First-principles data

Crystal & Symmetry & System & Functional & Remark & Result & measured \\
\hline
cubic TiAl₃ & - & +0.5% uniaxial strain along [110] & vdW-DF3-opt1 & - & volume 15.5 Å³/atom & - \\
IrPt₂Ag & #47 & - & vdW-DF-cx & - & energy of formation 0.15 eV/atom & - \\
CoB & #194 & on the lattice of IrB & HSE06 & doubtful & net moment 0.00 μB/atom & - \\
BaAg2SnS4 & I222 & - & HSE06 & - & lattice constant a 6.857 Å; lattice constant b 7.269 Å; lattice constant c 8.229 Å; density 4.859 g/cm³; mean distance to the nearest neighbour 2.534 Å; shortest distance from Sn to its first shell of neighbours 2.397 Å & a = 6.885, b = 7.122, c = 8.136 Å (single crystal, single-crystal X-ray diffraction, on the paper's own axes), density 5.003 g/cm³ (orthorhombic, single crystal, X-ray density) \\
Al₄S₂Te₃Se & #1 & - & PBEsol & - & mean electronic relative permittivity 6.733; long-wavelength refractive index (mean over directions) 2.595 & - \\
Li₂PtO₃ & #12 & - & PBEsol & - & shear modulus (Hill average) 51.15 GPa; Young's modulus (Hill average) 133.2 GPa; Poisson's ratio (Hill average) 0.302; longitudinal speed of sound in a polycrystal 4.845 km/s; transverse speed of sound in a polycrystal 2.579 km/s & - \\
Hg₃Ga₃S₃Te₂Se & #157 & - & rVV10 & - & density of states within about 0.4 eV of the Fermi level 0.248 states/eV per atom & - \\
Nb₂Ga₅Pd & #21 & - & PBEsol & - & longitudinal speed of sound in a polycrystal 5.295 km/s; transverse speed of sound in a polycrystal 2.846 km/s; elastic Debye temperature 379.4 K & - \\